Calculated properties

According to HSE06@PBE, antifluorite Mg2Ge (space group Fm-3m) has a theoretical band gap of 0.54 eV. In the lab, it shows a band gap of 0.57 eV (optical indirect gap).
At the HSE06 level, monoclinic HfPt3S8 (space group C2/m) shows a theoretical band gap of 1.42 eV.
According to PBE+D4, Al3As2Sb (space group I-4m2) (on the lattice of Ga3As2Sb) has a theoretical band gap of 1.20 eV.
According to rSCAN, monoclinic In2GaAl2Sb5 (space group Cm) has a theoretical band gap of 0.71 eV.